vdW-DF-C09 run on Zr₄WC₅ in R3̄m, +2% (0001) biaxial strain finished: density of states within about 0.2 eV of the Fermi energy = 0.247 states/eV per atom, strain energy per atom = 16.35 meV per atom, average in-plane stress (σxx + σyy)/2 (tensile > 0) = 10.13 GPa
DFT (r2SCAN) run on Co₃Pd in Pmmm (remark: doubtful: it includes the strain energy of another functional's geometry) finished: ΔHf = 0.04 eV/atom
PET-OMat-S (machine-learned potential) run on W₂Mo in I4/mmm finished: cell volume per atom = 16.0 Å³ per atom
DFT-PBEsol run on rock-salt TiN in Fm-3m, +0.75% uniaxial strain along [110] finished: mass per unit volume = 5.500 g cm⁻³, ⟨dNN⟩ = 2.101 Å, minimum first-shell coordination distance d_min of N = 2.101 Å, maximum distance from N to its first-shell neighbors = 2.108 Å, average strain perpendicular to the loading direction = -0.174 % [measured: unstrained TiN (face-centred cubic, Fm-3m): density 5.4 g/cm³ (298 K)]
PET-MAD-S 1.6 (machine-learned potential) run on Li₂AgSb in Cmcm, +1.6% (001) biaxial strain finished: lowest zone-centre optic mode frequency (negative when imaginary) = 41.26 1/cm
DFT-PBEsol run on GaS, 2D form finished: lowest zone-centre optic mode frequency (negative when imaginary) = 68.17 1/cm
AM05 run on PdCd₃ in Pm3̄m, +3% [001] uniaxial strain finished: density of states within about 0.2 eV of the Fermi energy = 0.305 states/eV per atom, average Fermi velocity = 11.70 10⁵ m/s
DFT-PBEsol run on CuAu-ordered Ga2PAs in P-4m2, -2% biaxial strain in the (001) plane finished: εzz (z normal to the (001) plane) = 1.763 %
DFT-PBEsol run on Fe₇PtPd₆ in P4/mmm, (001) in-plane biaxial strain of +1.5%, no out-of-plane cell relaxation (remark: doubtful) finished: strain energy per atom = 7.653 meV per atom
DFT-PBEsol run on InGaNSb in R3m (remark: doubtful) finished: average Fermi velocity = 4.463 10⁵ m/s
DFT-PBE run on FeRu in P4/mmm, +1% uniaxial strain along [100] (remark: doubtful) finished: lowest zone-centre optic mode frequency (negative when imaginary) = 104.4 1/cm
DFT-PBE run on NaBeAs in P6₃/mmc finished: cell volume per atom = 19.1 Å³ per atom [measured: volume 18.85 Å³/atom (diffraction)]
DFT (r2SCAN) run on AgPbCrF₆ in P3̄1c finished: largest on-site spin moment = 2.880 μB
EAM (force field) run on Co₅PdNi in Cm, +2% (001) biaxial strain finished: cell volume per atom = 11.9 Å³ per atom
PBE+U run on Mg2Mn2Nb2O9 in P-3c1 finished: cell volume per atom = 11.7 Å³ per atom
DFT-PBEsol run on SnS₂ in Fd3̄m (remark: without LO-TO splitting) finished: highest phonon wavenumber at q = 0 (without LO–TO splitting) = 315 1/cm [measured: SnS2 (P-3m1): highest zone-centre phonon 339 cm⁻¹ (single crystal, room-temperature far-infrared reflectivity)]
HSE06@PBE run on CaHgCl₄, 2D form finished: calculated smallest valence-to-conduction band gap at the same k-point = 3.921 eV
SevenNet-0 (machine-learned potential) run on HfMoTiN3 in Imm2 finished: cell volume per atom = 10.5 Å³ per atom
MACE-MPA-0 (machine-learned potential) run on Nb₄VN₅ in I4/mmm finished: lowest zone-centre optic mode frequency (negative when imaginary) = -77.21 1/cm
DFT-PBEsol run on Ga₂AlP₃ in P3m1 finished: lowest zone-centre optic mode frequency (negative when imaginary) = 74.05 1/cm
MACE-MPA-0 (machine-learned potential) run on Fe₈Co₅Ni₃ in P2/m (remark: doubtful: it relaxed to a cell whose proportions differ from the given one's by over 8%) finished: G_Hill = 74.81 GPa, Hill Young's modulus EH = 198.4 GPa, isotropic Poisson ratio (VRH) = 0.326, vL (polycrystal) = 5.966 km s⁻¹, speed of sound (shear waves, polycrystal) = 3.031 km s⁻¹, Debye temperature from elastic constants = 445.6 K
MACE-MPA-0+D3(BJ) (machine-learned potential) run on cubic Rb₂SiF₆ finished: cell volume per atom = 16.9 Å³ per atom
PET-OMat-S (machine-learned potential) run on NaCrMn3O8 in P-1 finished: lowest zone-centre optic mode frequency (negative when imaginary) = -59.59 1/cm
hybrid DFT (HSE06) run on MgGeN₂ in R3m finished: calculated energy band gap = 1.45 eV [measured: MgGeN2 (Pna21): band gap 4.28 eV (film, optical transmittance)]
DFT-PBEsol run on Mg3HgS4 in P3m1, on the lattice of Cd3HgS4 finished: electron effective mass m* = 0.18 m_0
DFT-PBEsol run on GeSi₃C₄ in Cm, -1% (001) biaxial strain finished: density of states within about 0.2 eV of the Fermi energy = 0.166 states/eV per atom
GFN1-xTB (tight binding) run on W₄S₃Se₅ in P3m1, (0001) in-plane biaxial strain of +2%, no out-of-plane cell relaxation finished: strain energy per atom = 9.593 meV per atom, average in-plane stress (σxx + σyy)/2 (tensile > 0) = 4.081 GPa
DFT-PBEsol run on NiCuAl in P3m1 finished: density of states within about 0.2 eV of the Fermi energy = 0.532 states/eV per atom, average Fermi velocity = 4.898 10⁵ m/s, G_Hill = 58.49 GPa, Hill Young's modulus EH = 155.3 GPa, elastic stiffness constant C11 = 230.1 GPa, elastic stiffness constant C12 = 107.4 GPa
DFT (LDA) run on AuSiAs in F4̄3m finished: lowest zone-centre optic mode frequency (negative when imaginary) = 145.7 1/cm
DFT (LDA) run on Ge₄STe₃ in Pm, +3% (010) biaxial strain finished: cell volume per atom = 25.3 Å³ per atom
DFT (LDA) run on BaCd₂S₃ in Cmmm, under an applied pressure of 1 GPa finished: density of states within about 0.2 eV of the Fermi energy = 0.141 states/eV per atom
DFT-PBEsol run on beta-Mg2P2O7 in C2/m, +1.6% biaxial strain in the (001) plane finished: directionally averaged hole effective mass (harmonic mean) = 2.165 m_0, strain energy per atom = 2.695 meV per atom, average in-plane stress (σxx + σyy)/2 (tensile > 0) = 2.810 GPa